First-principles data

- ordered Ge₀.₂₅Si₀.₇₅C in Pmn2₁, orthorhombic, temperature: 300: Boltzmann equation in r2SCAN κ_l,avg (300 K, phonon BTE, r2SCAN) 199.24 W/m·K, smallest principal value of the lattice thermal conductivity tensor at 300 K calculated with the r²SCAN functional 188.4 W/m·K, anisotropy factor κ_lat(max)/κ_lat(min) at T = 300 K from the BTE with the r2SCAN meta-GGA 1.10, mean relative spectral width of the phonon modes at 300 K from Boltzmann transport theory at the r²SCAN level 0.17 %, wave-like tunneling fraction of the lattice thermal conductivity at 300 K from the Boltzmann transport equation with r2SCAN 0.07 %
- strontium zinc oxysulfide in R3m, rhombohedral: rev-vdW-DF2 cell volume per atom 19.5 Å^3/atom
- Li6Zn2In4Ga8Se12S5 in P-3m1: r2SCAN with independent particles and HSE06's gap spread of the absorption onset energy E_onset between polarisations 1.32 eV, ε_∞ (IPA) 6.62, theoretical maximum solar cell efficiency for a film 500 nm thick 22.7 %, linear absorption coefficient at a wavelength of 589 nm 1.30 per μm
- Ti₂Ni₂InSb in I-42d, tetragonal: HSE06 calculated VBM–CBM gap 0.60 eV
- Sm₆Ni₁₅Sb₁₀ in P6₃/m, hexagonal: r2SCAN+rVV10 bulk resistivity times mean free path, ρ_0λ 26.1 10⁻¹⁶ Ω m², ρλ along the best axis 12.6 10⁻¹⁶ Ω m², ρλ figure of merit along the least favorable axis 55.7 10⁻¹⁶ Ω m², transport spin polarisation P_t (negative for minority spin) 0.00 %, ω_p,max/ω_p,mid 2.3
- Hf₃RuOs₂ in Cmcm, orthorhombic: r2SCAN net spin moment 0.00 μB/atom
- ordered Mg₀.₅Hg₀.₂₅Zn₀.₂₅Te in I-4, tetragonal: r2SCAN+rVV10 heat of formation -0.67 eV per atom
- YOI in Pnma: r2SCAN+rVV10 G 25 GPa, Young's modulus of elasticity 63 GPa
- GeSi₂N₄ in P2₁/m, monoclinic: HSE06 calculated lowest direct bandgap 5.40 eV, calculated band gap with SOC 5.25 eV
- Ba₂FeWO₆ in I4/mmm, tetragonal, temperature: 300: Boltzmann equation in the hybrid HSE06 avg. phonon linewidth/frequency (300 K, BTE, HSE06) 2.28 %, coherence (tunnelling) conductivity normalised to total κ_L at 300 K (HSE06 + BTE) 7.19 %
- MgB₂N₂ in R-3m, rhombohedral, temperature: 300, grain: 20: HSE06 largest principal value of the lattice thermal conductivity tensor at 300 K (HSE06, phonon BTE) 84.89 W/m·K, mean phonon thermal conductivity κ_ph at 300 K for isotopically pure material (Boltzmann transport, HSE06) 89.47 W/m·K, four-phonon scattering fraction for heat-carrying phonons at 300 K (BTE, HSE06) 2.2 %, phonon mean-free-path at a normalised accumulated thermal conductivity of 0.5 at 300 K (Peierls–Boltzmann equation, HSE06) 50.6 nm, lattice contribution to the a-axis thermal conductivity at 300 K (HSE06 + BTE) 84.89 W/m·K, lattice thermal conductivity κ_b at 300 K from HSE06 BTE calculations 84.89 W/m·K
- TaMo₈Fe in P4mm, tetragonal: r2SCAN crystallographic density D_x 10.75 g/cm^3, cohesive energy (E_coh) 5.75 eV per atom, Fermi-level density of states 0.593 per eV per atom
- Bi₂ThO₄F₂ in Cmcm, orthorhombic: HSE06 heat of formation -2.49 eV per atom
- Hf₂Zr₃Ga₃ in P6₃/mcm, hexagonal: PBEsol net spin moment 0.00 μB/atom
- InSI in R3m: r2SCAN+rVV10 bulk modulus K 28 GPa
- LiZn₃AlO₈H₈Br₄Cl₂ in P1, triclinic: r2SCAN+rVV10 G 11 GPa, Young's modulus of elasticity 29 GPa
- Si2Te3 in Cm: HSE06 calculated lowest direct bandgap 2.79 eV, crystallographic density D_x 3.43 g/cm^3, energy above the convex hull of competing phases 12 meV per atom [experiment: Si2Te3 (hexagonal, P-31c): band gap 1.89 eV, density 4.5 g/cm³]
- BiPSe₃ in R3c, rhombohedral: r2SCAN, static, by perturbation theory static powder d_eff 123.76 pm/V, maximum static SHG coefficient for parallel polarizations 198.34 pm/V
- Sc₃Pd in Cmcm, orthorhombic: r2SCAN (remark: the magnetic order is undecided) net spin moment 0.39 μB/atom
- galena (lead(II) sulfide) in Fm-3m, cubic: optB86b-vdW cell volume per atom 26.4 Å^3/atom [experiment: volume 25.86 Å³/atom (120 K, diffraction)]
- Pb3Hf2S7 in Pnma, (010) surface: r2SCAN+rVV10 ionization potential (IP) 5.29 eV
- GaS in Pnnm: r2SCAN heat of formation -0.71 eV per atom [experiment: GaS (hexagonal, P63/mmc): formation enthalpy -209.2 kJ/mol (298 K)]
- LiPtTe₂ in P-3m1, trigonal: r2SCAN+rVV10 redness minus yellowness (a* − b*) -6.0
- germanium nitride in Pmn2₁, orthorhombic: r2SCAN cell volume per atom 12.3 Å^3/atom